Simulation summary

With mBJ, we obtain for triclinic BaCaGe4O10 (#1) a theoretical band gap of 4.28 eV.

Calculations on trigonal PdInSb (#156) with SevenNet-l3i5 (machine-learned potential) (remark: doubtful: it relaxed to a cell whose proportions differ from the given one's by over 8%) yield a volume of 23.5 Å³ per atom.

Calculations on monoclinic Sr2Ag3In (#8) (at 1 GPa) with PBEsol yield an electronic density of states near the Fermi level (within about 0.2 eV) of 0.589 states/eV per atom.

Calculations on hexagonal Ta2Nb3CN4 (#187) with PET-OMat-S (machine-learned potential) yield a volume of 11.2 Å³ per atom.

Calculations on hexagonal TaSnSe2 (#187) ([1-100] axis strained by -2.25%, remaining dimensions unchanged) with PBEsol (remark: without LO-TO splitting) yield a top zone-centre optical mode of 287 cm⁻¹.

In the lab, unstrained RbMgCl3 (P63/mmc) shows a volume of 25.54 Å³/atom (diffraction). Calculations on cubic RbMgCl3 (#221) (under biaxial strain of +0.5% in the (110) plane) with r²SCAN yield a volume of 25.3 Å³ per atom.

With vdW-DF-cx, we obtain for SrPtGe3 (I4mm) (at 5 GPa) a volume of 19.8 Å³ per atom.

Calculations on hexagonal Na2AgAuTe2 (#187) with N12 yield a bulk modulus K of 32 GPa.

In experiments on La2O3 (C-form, Ia-3), the optical gap is 5.6 eV (film, onset of strong absorption, UV absorption edge). With vdW-DF3-opt2, we obtain for hexagonal La2O3 (+3.6% [0001]/[11-20] shear strain) a theoretical smallest direct gap of 3.862 eV.

Calculations on tetragonal SrSiN2 (#122) with PBEsol (remark: without LO-TO splitting) yield a top zone-centre optical mode of 915 cm⁻¹.

Calculations on BeZn3S2Se2 (Cmm2) (-0.5% biaxial strain in the (001) plane) with r²SCAN yield a total (electronic + ionic) dielectric constant of 8.7.

With MS-PBEl, we obtain for tetragonal HfNb2Mn3 (#123) a volume of 14.5 Å³ per atom.

With vdW-DF, we obtain for trigonal RbK2I3 (#164) a frequency of the lowest Γ-point optical mode (negative values denote imaginary frequencies) of 41.37 cm⁻¹.

With r²SCAN, we obtain for Ag2Ni3In (R-3m) an out-of-plane (c-axis) ρλ product of 12.94 10⁻¹⁶ Ω m².

With TPSSh, we obtain for Cs2SbF5 (Cmcm) a theoretical band gap of 5.83 eV.

With PBEsol, we obtain for monoclinic Ga2AlB3N2P4 (#8) ((001) biaxial strain, ε_∥ = +1.5%, ε_⊥ = 0) (remark: without LO-TO splitting) a top zone-centre optical mode of 895 cm⁻¹.